Q: What does r2SCANh give for ordered Mg0.2Hg0.8Se in F222, no. 22?
A: The theoretical largest gap near E_F is 0.331 eV and the theoretical energy of the lowest unoccupied state relative to the highest occupied state is 0.331 eV.

In experiments on undoped AlN (wurtzite, P63mc), the band gap is 6.2 eV (300 K, direct).
Task: estimate the r2SCANh result for the point defect Cl_N in wurtzite aluminium nitride (1 out of 36).
Answer: theoretical largest gap near E_F 4.938 eV

Task: estimate the r2SCAN+D4 result for the point defect Br_S (site 3 of 4) in Zn8S4Se3Te in P3m1, no. 156 (1 out of 12).
Answer: theoretical largest gap near E_F 0.429 eV and theoretical energy of the lowest unoccupied state relative to the highest occupied state 0.000 eV

Q: What does DD-RSH-CAM give for CrLaP2O8 in P-3, no. 147?
A: The theoretical largest gap near E_F is 8.516 eV, the theoretical energy of the lowest unoccupied state relative to the highest occupied state is 8.516 eV and the maximum local spin moment is 2.654 μB.

Task: estimate the r2SCANh result for the point defect V_Te^{0} in Zn2HgSe2Te in P3m1, no. 156 (simulation box of 24 atoms).
Answer: theoretical largest gap near E_F 1.643 eV and theoretical energy of the lowest unoccupied state relative to the highest occupied state 1.643 eV

Task: estimate the HSE06 result for the point defect Se_Te^{0} in SnGeSeTe in Pm, no. 6 (simulation box of 32 atoms).
Answer: theoretical largest gap near E_F 0.212 eV and theoretical energy of the lowest unoccupied state relative to the highest occupied state 0.212 eV

In experiments on undoped ZnSnSb2 (I-42d), the band gap is 0.4 eV.
Q: What does AK13 give for the point defect Hf_Zn in chalcopyrite-type zinc tin antimonide (1 out of 8)?
A: The theoretical largest gap near E_F is 0.340 eV and the theoretical energy of the lowest unoccupied state relative to the highest occupied state is 0.000 eV.

Experimentally, undoped CdCu2SiS4 (Pmn21) has an optical gap of 2.52 eV (at an unstated temperature, by diffuse reflectance spectroscopy).
Q: What does HSE03 give for the point defect Te_Si in CdCu2SiS4 in Pmn2_1, no. 31 (1 out of 4)?
A: The theoretical largest gap near E_F is 1.224 eV and the theoretical energy of the lowest unoccupied state relative to the highest occupied state is 1.224 eV.

Task: estimate the LDA result for Y2NCl3 in Pbcn, no. 60.
Answer: theoretical largest gap near E_F 3.494 eV and theoretical energy of the lowest unoccupied state relative to the highest occupied state 3.494 eV

Experiment gives HfLaNO2 (Pnma) a band gap of 3.35 eV.
Q: What does HSE06 give for HfLaNO2 in I2_12_12_1, no. 24?
A: The theoretical largest gap near E_F is 3.557 eV and the theoretical energy of the lowest unoccupied state relative to the highest occupied state is 3.557 eV.

Task: estimate the HISS result for a vanadium substitutional on Mo in beta-hafnium molybdate (1 out of 8).
Answer: theoretical largest gap near E_F 3.392 eV, theoretical energy of the lowest unoccupied state relative to the highest occupied state 3.392 eV, cell spin magnetic moment 1 μB and maximum local spin moment 0.833 μB

Task: estimate the DD-RSH-CAM result for the point defect V_O^{0} (next to 1 Al, 2 Ga and 1 Mg) in AlGa3Mg2O8 in C2/m, no. 12 (simulation box of 28 atoms).
Answer: theoretical largest gap near E_F 4.109 eV and theoretical energy of the lowest unoccupied state relative to the highest occupied state 4.109 eV